Co₂Ni₂VSi₃ (Pm); RPBE; volume: 12 Å³ per atom
LiC (Immm); PBEsol; volume: 11 Å³ per atom; vs expt.: volume = 11.99 Å³/atom (diffraction)
InB₃N₂As₂ (R3m); LDA; volume: 12 Å³ per atom
InGa₂As₃ (Pm), ordered, space group Pm, 44% unlike pairs; r2SCAN; volume: 25 Å³ per atom
CsPbFBr2 (P4/mmm), -1.5% uniaxial strain along [110]; PBE; volume: 36 Å³ per atom
WMoSeTe₃ (P3m1); rev-vdW-DF2; volume: 24 Å³ per atom
MgZnTe₂ (Cm); PBE+D3; volume: 31 Å³ per atom
LiBrF (I4/mmm); PET-MAD-S 1.6+D3(BJ) (machine-learned potential); volume: 17 Å³ per atom
2H-gold; MACE-MPA-0 (machine-learned potential); volume: 18 Å³ per atom; vs expt.: volume = 17.77 Å³/atom (diffraction)
GaBP2 (R3m), -1.6% biaxial strain in the (0001) plane; PBE; volume: 16 Å³ per atom
Ag₂TaNbO₆ (R3̄); PBE; volume: 12 Å³ per atom
WZrS₄ (P6̄m2); rev-vdW-DF2; volume: 20 Å³ per atom
2H-stannic sulfide (P3̄m1); r2SCAN+D3(BJ); volume: 23 Å³ per atom
Pb₂NbSnO₆ (P4/mmm); PBE; volume: 14 Å³ per atom
RhCu₃Al₈ (C2); PBE; volume: 15 Å³ per atom
caesium silver indium chloride double perovskite (Fm3̄m), uniaxially strained by -1% along [111]; PBEsol; volume: 28 Å³ per atom; vs expt.: unstrained Cs2AgInCl6 (Fm-3m): volume = 28.68 Å³/atom (213 K, diffraction)
TaNb₃C₂N₂ (Pmm2); r2SCAN; volume: 11 Å³ per atom
VSiC₂ (P3m1); PBEsol; volume: 11 Å³ per atom
LuYZrTa (Pmm2); PBEsol; volume: 24 Å³ per atom
Ga6PAs5 (P3m1), -2.4% biaxial strain in the (10-10) plane; GFN1-xTB (tight binding); volume: 23 Å³ per atom
Co2P (Fm-3m), +1.5% biaxial strain in the (001) plane; PBEsol; volume: 11 Å³ per atom; vs expt.: unstrained Co2P (Pnma): volume = 10.92 Å³/atom (diffraction)
hcp elemental thallium; PBE+D3(BJ); volume: 30 Å³ per atom; vs expt.: volume = 28.04 Å³/atom (5 K, diffraction)
Lu₃ZrTe₄ (Pm3̄m); PBE; volume: 27 Å³ per atom
NaLaZr₂O₆ (P4/mmm), at a pressure of 4 GPa; r2SCAN; volume: 14 Å³ per atom